Computed values

When CuGeF₄ (C2/c) (fixed MnGeF₄ cell) is calculated with HSE06, the computed bandgap is 2.7 eV.
When rock salt HgO (at 16 GPa) is calculated with MS2, the computed bandgap is 0.0 eV. In experiments on HgO (Pnma) at ambient pressure, the band gap is 2.2 eV.
We ran LDA+U on CuAg2Se (C2/m) and found that its computed bandgap is 0.0 eV.
When C₄H₆Cl₁₀Ge₄ (P1̄) (+0.5% uniaxial strain parallel to [010]) is calculated with HSE06+D3, the computed bandgap is 5.3 eV.
When corundum-type In₂O₃ (shear strain of +0.75% between the [0001] and [11̄00] directions) is calculated with PBEsol, the computed bandgap is 1.1 eV. Experimentally, unstrained In2O3 (corundum (α), R-3c) has an optical gap of 3.7 eV.
We ran MS0 on NbSeS (P-3m1) (P-3m1 order with 12% unlike pairs) and found that its computed bandgap is 0.0 eV.
When the Ag-Ni-Sn compound Ag₂NiSn (P4/nmm) is calculated with HSE12 (remark: doubtful: it relaxed to a cell whose proportions differ from the given one's by over 8%), the computed bandgap is 0.0 eV.
When the zinc gallium aluminum selenide ZnGaAlSe₄ (I4̄) is calculated with optB86b-vdW, the computed bandgap is 1.9 eV.
When La2Ni4Sb2CN (C2/m) (+1.5% uniaxial strain along [010]) is calculated with rev-vdW-DF2, the computed bandgap is 0.0 eV.
When the Mn-Co-Sn compound Mn₃Co₄Sn₂ (P3̄m1) is calculated with HSE06, the computed bandgap is 0.0 eV.
When In₂GaP₂As (Immm) (at 15 GPa) is calculated with WC, the computed bandgap is 0.0 eV.
We ran HLE16 on C₄H₇BrINS₂ (Cc) (-4.5% uniaxial strain parallel to [100]) and found that its computed bandgap is 2.7 eV.
We ran HSE06 on Cu₂HgSnSe₂S₂ (Fmm2) (under biaxial strain of -1.6% in the (001) plane) and found that its computed bandgap is 0.6 eV.
We ran HSE06+D3(BJ) on the zirconium tantalum tin sulfide ZrTaSnS₆ (Cm) (+1% (001) biaxial strain, out-of-plane dimension fixed) and found that its computed bandgap is 0.0 eV.
When MgSnO3 (P4mm) is calculated with r²SCAN+rVV10, the computed bandgap is 1.9 eV. When MgSnO3 (phase not stated) is measured, the optical gap is 3.38 eV (film, direct allowed, spray-deposited from 1:1 Mg:Sn solution, annealed at 500 C, Tauc plot).
We ran vdW-DF-C09 on the Pt-Pd-Zn compound PtPd₂Zn₆ (C2/m) (under biaxial strain of -1.5% in the (001) plane) and found that its computed bandgap is 0.0 eV.
When C₁₀H₈N₂O₂S (P1̄) is calculated with PBEsol+D3(BJ), the computed bandgap is 1.9 eV.
When the magnesium iron nickel oxide Mg₅FeNi₂O₈ (P4/mmm) is calculated with PBEsol+DMFT (remark: not the ground state), the computed bandgap is 4.0 eV.
We ran MS-B86bl on V₂GeO₆ (C2/m) (ferromagnetic (010) planes stacked antiferromagnetically) and found that its computed bandgap is 0.0 eV.
We ran HSE06 on the potassium sodium strontium chloride KNaSr₂Cl₆ (R3) (+2.25% uniaxial strain parallel to [112̄0]) and found that its computed bandgap is 6.6 eV.
We ran r²SCAN+rVV10 on Pb₇SiC₄ (P3m1) (at 4 GPa) and found that its computed bandgap is 0.0 eV.
When FePb₂C₆P₆ (P3̄) is calculated with r²SCAN0, the computed bandgap is 2.2 eV.
We ran r²SCANh on YLuCl₂Br₄ (C2) (under biaxial strain of +1.5% in the (001) plane) and found that its computed bandgap is 5.4 eV.
When CdZn₃SiO₆ (R3m) is calculated with HSE06, the computed bandgap is 1.8 eV.
When BeZn₅S₄Te₂ (P3m1) is calculated with WC, the computed bandgap is 0.2 eV.
When Al2Ga3N3As2 (C2) (+3% biaxial strain in the (001) plane) is calculated with PBEsol, the computed bandgap is 0.8 eV.
We ran HSE06 on ZrNbSe₃Te (Pm) (+3% (001) biaxial strain, out-of-plane dimension fixed) and found that its computed bandgap is 0.0 eV.
We ran LDA (VWN) on ordered VS₁.₅Se₀.₅ (P3m1) and found that its computed bandgap is 0.0 eV.
When a freestanding sheet of titanium tin selenide TiSn₂Se₆ (+1% in-plane biaxial strain) is calculated with PBEsol, the computed bandgap is 0.0 eV.
When the potassium nickel selenide KNi₂Se₂ (I4/mmm) is calculated with vdW-DF-cx, the computed bandgap is 0.0 eV. Measurements on KNi2Se2 (I4/mmm) find a band gap of 0 eV (metallic, no gap).
When the Cd-Ga compound CdGa₃ (Cmmm) (-2% uniaxial strain parallel to [010]) is calculated with PBEsol (remark: doubtful: it relaxed to a cell whose proportions differ from the given one's by over 8%), the computed bandgap is 0.0 eV.
We ran sX-LDA on the Be-Co-Ir-Al compound Be₈CoIrAl₂ (P4̄m2) (at 6 GPa) and found that its computed bandgap is 0.2 eV.